Formula, Space group, System, Theory, Result, measured
O2Si, "C2, No. 5", -, DFT-PBEsol, a-axis length 7.626 angstrom; lattice constant b 11.99 angstrom; c-axis lattice parameter 4.932 angstrom; volumetric mass density 1.934 g/cm3; mean nearest-neighbor separation 1.621 angstrom; cell angle beta (conventional cell) 113.8 °, O2Si (γ-tridymite (orthorhombic)): density 2.26 g/cm³ (293 K)
MnNiP, "P-62m, No. 189", -, DFT-PBEsol, a-axis length 5.783 angstrom; c-axis lattice parameter 3.401 angstrom; volumetric mass density 7.313 g/cm3; mean nearest-neighbor separation 2.234 angstrom; shortest center-to-vertex distance in the Ni coordination polyhedron 2.181 angstrom; distance from Ni to its farthest first-shell neighbor 2.259 angstrom, -
HgS3SeZn3, "P3m1, No. 156", -, DFT-PBE, a-axis length 3.981 angstrom; c-axis lattice parameter 13.15 angstrom; volumetric mass density 5.258 g/cm3; mean nearest-neighbor separation 2.402 angstrom, -
Nb3Mo3C4, P4mm, at 5 GPa, DFT-r2SCAN, a-axis length 3.115 angstrom; c-axis lattice parameter 12.46 angstrom; volumetric mass density 8.444 g/cm3; mean nearest-neighbor separation 2.096 angstrom; shortest center-to-vertex distance in the C coordination polyhedron 2.042 angstrom; distance from C to its farthest first-shell neighbor 2.204 angstrom, -
NaCl-type LaP, -, -, DFT-PBEsol, a-axis length 5.977 angstrom; volumetric mass density 5.285 g/cm3; mean nearest-neighbor separation 2.988 angstrom; shortest center-to-vertex distance in the P coordination polyhedron 2.988 angstrom; distance from P to its farthest first-shell neighbor 2.988 angstrom, "a = 6.013 Å (NaCl type), density 5.157 g/cm³ (X-ray)"
PbFCl-type ClOPr, -, -, DFT-PBE, a-axis length 4.048 angstrom; c-axis lattice parameter 6.903 angstrom; volumetric mass density 5.648 g/cm3; mean nearest-neighbor separation 2.619 angstrom, "a = 4.051, c = 6.81 Å (PbFCl type)"
Ga4Te2SeS, P3m1, -1.6% uniaxial strain along [11-20], PBE+D3(BJ), a-axis length 3.893 angstrom; c-axis lattice parameter 32.32 angstrom; volumetric mass density 5.100 g/cm3; mean nearest-neighbor separation 2.492 angstrom; shortest center-to-vertex distance in the S coordination polyhedron 2.428 angstrom; distance from S to its farthest first-shell neighbor 2.446 angstrom, -
InGaAsSb, R3m, -2% biaxial strain in the (0001) plane, DFT (LDA), a-axis length 4.183 angstrom; c-axis lattice parameter 21.44 angstrom; volumetric mass density 5.846 g/cm3; mean nearest-neighbor separation 2.564 angstrom; shortest center-to-vertex distance in the In coordination polyhedron 2.600 angstrom; distance from In to its farthest first-shell neighbor 2.702 angstrom, -
Ba2HfO6Zr, "P4/mmm, No. 123", (110)-plane biaxial strain: -2.4%, DFT-PBEsol, a-axis length 4.150 angstrom; c-axis lattice parameter 8.130 angstrom; volumetric mass density 7.602 g/cm3; mean nearest-neighbor separation 2.215 angstrom; shortest center-to-vertex distance in the Ba coordination polyhedron 2.874 angstrom; distance from Ba to its farthest first-shell neighbor 2.994 angstrom, -
Ga7InS4Se4, "Cm, No. 8", +1% uniaxial deformation along [010], PBE+D3(BJ), a-axis length 32.30 angstrom; lattice constant b 3.744 angstrom; c-axis lattice parameter 6.413 angstrom; volumetric mass density 4.574 g/cm3; mean nearest-neighbor separation 2.410 angstrom; shortest center-to-vertex distance in the Se coordination polyhedron 2.443 angstrom, -
As2B3GaSb2, "P3m1, No. 156", at 12 gigapascals, DFT-PBEsol, a-axis length 3.540 angstrom; c-axis lattice parameter 11.94 angstrom; volumetric mass density 6.349 g/cm3; mean nearest-neighbor separation 2.110 angstrom; shortest center-to-vertex distance in the Ga coordination polyhedron 2.302 angstrom; distance from Ga to its farthest first-shell neighbor 2.513 angstrom, -
Sn2Ge2SSe3, Pm, at 2 GPa, rev-vdW-DF2, a-axis length 4.350 angstrom; lattice constant b 3.948 angstrom; c-axis lattice parameter 10.96 angstrom; volumetric mass density 5.752 g/cm3; mean nearest-neighbor separation 2.630 angstrom; shortest center-to-vertex distance in the Se coordination polyhedron 2.585 angstrom, -
Cd5S4Se, "I4/mmm, No. 139", -, DFT (LDA), a-axis length 3.823 angstrom; c-axis lattice parameter 27.02 angstrom; volumetric mass density 6.470 g/cm3; mean nearest-neighbor separation 2.663 angstrom, -
AsILaNa, "P4/mmm, No. 123", -, DFT-PBE, a-axis length 4.360 angstrom; c-axis lattice parameter 6.657 angstrom; volumetric mass density 4.772 g/cm3; mean nearest-neighbor separation 3.083 angstrom, -
PBr3, P63, -1% biaxial strain in the (0001) plane, r²SCAN+D3(BJ), a-axis length 6.581 angstrom; c-axis lattice parameter 7.063 angstrom; volumetric mass density 3.393 g/cm3; mean nearest-neighbor separation 2.237 angstrom; shortest center-to-vertex distance in the Br coordination polyhedron 2.237 angstrom; distance from Br to its farthest first-shell neighbor 2.237 angstrom, unstrained PBr3 (Pnma): density 3.47 g/cm³ (from unit cell)
Cs2Mn2O7Sb2, "Imm2, No. 44", -, PBE+U, a-axis length 6.104 angstrom; lattice constant b 10.17 angstrom; c-axis lattice parameter 9.681 angstrom, -
C7Hf5Zr2, "C2/m, No. 12", (100)-plane biaxial strain: -3%, DFT-PBEsol, a-axis length 11.03 angstrom; lattice constant b 3.171 angstrom; c-axis lattice parameter 9.514 angstrom; volumetric mass density 11.62 g/cm3; mean nearest-neighbor separation 2.252 angstrom; shortest center-to-vertex distance in the Zr coordination polyhedron 2.266 angstrom, -
Be10ZnCdO12, P1, +3% biaxial strain in the (010) plane, DFT-PBE, a-axis length 5.551 angstrom; lattice constant b 5.322 angstrom; c-axis lattice parameter 7.919 angstrom; volumetric mass density 3.778 g/cm3; mean nearest-neighbor separation 1.680 angstrom; shortest center-to-vertex distance in the Be coordination polyhedron 1.588 angstrom, -
GaIn3O6, "R3, No. 146", -, DFT-PBEsol, a-axis length 5.387 angstrom; c-axis lattice parameter 14.22 angstrom; volumetric mass density 7.113 g/cm3; mean nearest-neighbor separation 2.048 angstrom; shortest center-to-vertex distance in the In coordination polyhedron 2.108 angstrom; distance from In to its farthest first-shell neighbor 2.276 angstrom, -
CrF6LiMg, "P321, No. 150", -, PBE+U, a-axis length 8.655 angstrom; c-axis lattice parameter 4.628 angstrom, -
BiKO6Ti2, "P4/mmm, No. 123", -, DFT-PBEsol, a-axis length 3.895 angstrom; c-axis lattice parameter 7.754 angstrom; volumetric mass density 6.208 g/cm3; mean nearest-neighbor separation 2.091 angstrom; shortest center-to-vertex distance in the K coordination polyhedron 2.754 angstrom; distance from K to its farthest first-shell neighbor 2.868 angstrom, "K0.5Bi0.5TiO3 (alloy, tetragonal, P4mm): density 5.77 g/cm³ (ceramic, 298 K, X-ray density, powder XRD Rietveld)"
Al3AsP2, "P-3m1, No. 164", (0001)-plane biaxial strain: +2%, DFT-r2SCAN, a-axis length 3.670 angstrom; c-axis lattice parameter 8.832 angstrom; volumetric mass density 3.511 g/cm3; mean nearest-neighbor separation 2.558 angstrom; shortest center-to-vertex distance in the Al coordination polyhedron 2.535 angstrom; distance from Al to its farthest first-shell neighbor 2.643 angstrom, -
InN2Sc, "C2/m, No. 12", -0.8% uniaxial deformation along [001], DFT-PBE, a-axis length 16.94 angstrom; lattice constant b 3.273 angstrom; c-axis lattice parameter 5.610 angstrom; volumetric mass density 6.353 g/cm3; mean nearest-neighbor separation 2.283 angstrom; shortest center-to-vertex distance in the Sc coordination polyhedron 2.249 angstrom, -
PtSnTe4, "P2/m, No. 10", (010)-plane biaxial strain: -1%, rev-vdW-DF2, a-axis length 5.459 angstrom; lattice constant b 4.191 angstrom; c-axis lattice parameter 7.224 angstrom; volumetric mass density 8.280 g/cm3; mean nearest-neighbor separation 2.783 angstrom; shortest center-to-vertex distance in the Sn coordination polyhedron 2.960 angstrom, -
C3Ta2Ti, "C2/m, No. 12", -, DFT-PBEsol, a-axis length 13.56 angstrom; lattice constant b 3.112 angstrom; c-axis lattice parameter 6.219 angstrom; volumetric mass density 11.59 g/cm3; mean nearest-neighbor separation 2.178 angstrom; cell angle beta (conventional cell) 103.3 °, -
beta-BiI, -, (100)-plane biaxial strain: +1.2%, r²SCAN+D3(BJ), a-axis length 14.67 angstrom; lattice constant b 4.430 angstrom; c-axis lattice parameter 10.74 angstrom; volumetric mass density 6.730 g/cm3; mean nearest-neighbor separation 3.087 angstrom; shortest center-to-vertex distance in the Bi coordination polyhedron 3.038 angstrom, "BiI (C2/m): a = 14.213, b = 4.423, c = 19.939 Å (single crystal, 295 K, single-crystal X-ray diffraction, on the paper's own axes)"
CSi3, "P3m1, No. 156", (0001)-plane biaxial strain: -1.2%, DFT-r2SCAN, a-axis length 3.376 angstrom; c-axis lattice parameter 11.71 angstrom; volumetric mass density 2.764 g/cm3; mean nearest-neighbor separation 2.039 angstrom; shortest center-to-vertex distance in the C coordination polyhedron 1.906 angstrom; distance from C to its farthest first-shell neighbor 2.031 angstrom, -
HfO4W, "Pc, No. 7", -, DFT-PBEsol, a-axis length 5.005 angstrom; lattice constant b 5.011 angstrom; c-axis lattice parameter 5.284 angstrom; volumetric mass density 10.94 g/cm3; mean nearest-neighbor separation 2.039 angstrom; cell angle beta (conventional cell) 102.5 °, -
Mn2SSe, C2/m, +1.6% uniaxial strain along [001], DFT-PBEsol, a-axis length 6.266 angstrom; lattice constant b 3.646 angstrom; c-axis lattice parameter 6.444 angstrom; volumetric mass density 5.301 g/cm3; mean nearest-neighbor separation 2.544 angstrom; shortest center-to-vertex distance in the S coordination polyhedron 2.510 angstrom, -
GeSiO4, I41md, +1% uniaxial strain along [110], DFT-PBEsol, a-axis length 6.112 angstrom; c-axis lattice parameter 5.567 angstrom; volumetric mass density 5.260 g/cm3; mean nearest-neighbor separation 1.790 angstrom; shortest center-to-vertex distance in the Si coordination polyhedron 1.767 angstrom; distance from Si to its farthest first-shell neighbor 1.867 angstrom, -
PtSi4Ti3, "Pm, No. 6", -, DFT-PBE, a-axis length 4.956 angstrom; lattice constant b 3.733 angstrom; c-axis lattice parameter 6.457 angstrom; volumetric mass density 6.271 g/cm3; mean nearest-neighbor separation 2.480 angstrom; cell angle beta (conventional cell) 91.19 °, -
Hf3S8Ti, "I-42m, No. 121", at 3 gigapascals, DFT-PBEsol, a-axis length 6.045 angstrom; c-axis lattice parameter 12.51 angstrom; volumetric mass density 6.099 g/cm3; mean nearest-neighbor separation 2.411 angstrom; shortest center-to-vertex distance in the Hf coordination polyhedron 2.473 angstrom; distance from Hf to its farthest first-shell neighbor 2.621 angstrom, -